DFT results

Compound  Symmetry  System  Theory  Remark  Result  measured
CuCd  Pm-3m  -  DFT (LDA)  -  density of states within about 0.2 eV of the Fermi level 0.245 states/eV per atom  -
PbSrTi2O6  P4/mmm  at 20 GPa  DFT (PBE)  doubtful  mean electron mass 0.59 m_e  -
Cs2LiCoF6  R-3m  -  DFT (PBE)  -  net moment 0.40 μB/atom  -
B20 ruthenium monosilicide  -  [111] axis strained uniaxially by -1.5%  DFT (PBE)  -  energy relative to the unstrained cell 3.226 meV/atom; uniaxial stress, positive in tension -5.147 GPa  -
ordered Ga$_{0.2}$Al$_{0.8}$As  R3m  -  DFT (PBEsol)  -  volume 22.8 Å³/atom  -
ordered Al$_{0.75}$In$_{0.25}$P  P$\bar{4}$3m  [001] axis strained uniaxially by +0.5%  PBE+D3(BJ)  -  lowest optical phonon at the zone centre (negative if imaginary) 90.53 cm⁻¹  -
lead tin titanium oxide Pb$_{2}$SnTiO$_{6}$  Fm$\bar{3}$m  -  DFT (PBE)  -  volume 13.3 Å³/atom  -
Al$_{8}$BGe$_{5}$  R$\bar{3}$m  -  DFT (PBEsol)  -  volume 20.2 Å³/atom  -
tantalum(V) oxide (Ta$_{2}$O$_{5}$)  Cmmm  (001)-plane biaxial strain: -1.6%  DFT (PBEsol)  without LO-TO splitting  top optical phonon 922 cm-1  -
SnSi5  Cmc21  -  DFT (LDA)  doubtful: the gap is so narrow that the bands may be inverted  mean electron mass 0.24 m_e  -
NbSeSI2  -  sheet  PBE0@PBE  -  calculated band gap 2.92 eV  -
YSiGeNbS$_{8}$  I$\bar{4}$m2  (001)-plane biaxial strain: -2%  DFT (r2SCAN)  -  calculated smallest direct gap 1.224 eV  -
yttrium tantalate (YTaO$_{4}$)  P$\bar{4}$m2  under an applied pressure of 2.5 GPa  GW (G₀W₀@PBE)  -  calculated smallest direct gap 4.119 eV  YTaO4 (C2/c) at ambient pressure: optical gap = 5.0 eV (single crystal, absorption edge from Tauc plots of polarized transmittance)
Ni4As3Bi  Pmm2  -0.5% uniaxial strain along [100]  DFT (PBE)  -  volume 15.9 Å³/atom  -
SbNbTe$_{4}$  -  ultrathin sheet, uniaxial strain of +2% in the sheet plane, transverse to the shortest primitive vector  DFT (LDA)  -  density of states within about 0.2 eV of the Fermi level 0.659 states/eV per atom  -
ordered Mg$_{0.5}$Zn$_{0.5}$Se$_{0.5}$Te$_{0.5}$  R3m  -  vdW-DF-cx  -  energy of formation -0.78 eV/atom  -
indium gallium aluminum nitride InGaAlN$_{3}$  P3m1  (0001)-plane biaxial strain: -1.5%  GLLB-SC  -  calculated band gap 1.55 eV  -
Mn-Au-Al compound Mn$_{2}$AuAl  Pmmm  (001)-plane biaxial strain: +1.5%  DFT (PBE)  -  density of states within about 0.2 eV of the Fermi level 0.706 states/eV per atom; mean Fermi velocity 3.380 10⁵ m/s; spin polarisation near the Fermi level -46.16 %; largest spin moment on one atom 3.378 μB  -
SnSSe  -  ultrathin sheet, uniaxial strain of +0.75% in the sheet plane, transverse to the shortest primitive vector  DFT (PBE)  -  mean electron mass 0.36 m_e  -
Sm-La-Rh-Pt compound SmLaRh$_{2}$Pt$_{2}$  Imm2  +3% (001) biaxial strain, out-of-plane dimension fixed  DFT (r2SCAN)  doubtful: the cells may be in different spin or electronic states, so their differences needn't come from the stated change  net moment 0.95 μB/atom  -
Mn-Co-Pt compound MnCo$_{6}$Pt  P4/mmm  +1.5% (100) biaxial strain, out-of-plane dimension fixed  DFT (PBEsol)  -  net moment 1.44 μB/atom  -
PtNiGe2  P21/c  -1.2% uniaxial strain along [001]  DFT (PBEsol)  -  volume 14.6 Å³/atom  -
carbon (C)  -  ultrathin sheet  AM05  without LO-TO splitting  top optical phonon 1611 cm-1  -
ordered Ta$_{0.5}$Nb$_{0.5}$N  Amm2  -  DFT (r2SCAN)  -  density of states within about 0.4 eV of the Fermi level 0.158 states/eV per atom  -